Experimentally, MgMoO4 (C2/m) has a formation enthalpy of -329.9 kcal/mol (298 K). Calculations on magnesium molybdate (MgMoO4) (C2/c) with r2SCAN meta-GGA (remark: doubtful: it includes the strain energy of another functional's geometry) yield an enthalpy of formation of -2.50 eV/atom.

With DFT (PBEsol), we obtain for NiMo2 (I4/mcm) a N(E) within ~0.2 eV of EF of 1.030 states/eV per atom, a Voigt–Reuss–Hill shear modulus of 100.7 GPa, a Young's modulus (Voigt–Reuss–Hill average) of 268.7 GPa, an elastic constant C11 of 395.9 GPa, an elastic constant C12 of 233.0 GPa and an elastic constant C13 of 195.1 GPa.

Calculations on HfIr (P4/mmm) with DFT (PBEsol) (remark: without LO-TO splitting) yield a top zone-centre optical mode of 140 cm-1.

Calculations on Ca2LaNbO6 (I4/m) with DFT (PBEsol) yield an average high-frequency dielectric constant of 4.834, a directionally averaged long-wavelength refractive index of 2.199 and an optical birefringence (extraordinary minus ordinary) of 0.036.

With DFT (PBEsol), we obtain for Sc2CdGa (Fm-3m) (on the lattice of Sc2ZnGa) a calculated bandgap energy of 0.00 eV.

With PET-OMat-S (machine-learned potential), we obtain for TaHf3C2N2 (Cmmm) an atomic volume of 11.8 Å^3/atom.

Calculations on LuSc2InN4 (P4/mmm) with DFT (PBEsol) (remark: doubtful) yield a hole effective mass mh* harmonically averaged over directions of 0.206 m₀.

Calculations on Hg3SnMg2Se3Te3 (Cm) with HSE06 hybrid DFT (remark: without LO-TO splitting) yield a top zone-centre optical mode of 268 cm-1.

With DD-RSH-CAM, we obtain for MgBaAsF (P4/nmm) a calculated smallest direct gap of 2.604 eV.

Calculations on wurtzite manganese monoxide (P6_3mc) with DFT (PBEsol) (remark: not the ground state) yield a lowest zone-center optical phonon frequency (negative if imaginary) of 89.69 cm-1.

With HSE06 hybrid DFT, we obtain for MoTi3Si2 (Fmm2) (+1% uniaxial strain along [010]) (remark: without LO-TO splitting) a top zone-centre optical mode of 473 cm-1.

Calculations on CdPt5 (Cmmm) with r2SCAN+rVV10 (remark: doubtful: it includes the strain energy of another functional's geometry) yield an enthalpy of formation of -0.17 eV/atom.

With HSE06 hybrid DFT, we obtain for TlRb2NaF6 (R-3) (-2.25% biaxial strain in the (0001) plane) a calculated smallest direct gap of 5.728 eV.

With DFT (PBEsol), we obtain for MgBaK2P2 (P-4m2) a hole effective mass mh* harmonically averaged over directions of 2.611 m₀.

In the lab, Ba3P2O8 (R-3m) shows a volume of 14.63 Å³/atom (300 K, diffraction). With r2SCAN meta-GGA, we obtain for palmierite-type Ba3P2O8 an atomic volume of 14.7 Å^3/atom.

Calculations on CdCaSi (P6_3/mmc) with revTPSS yield a calculated bandgap energy of 0.00 eV.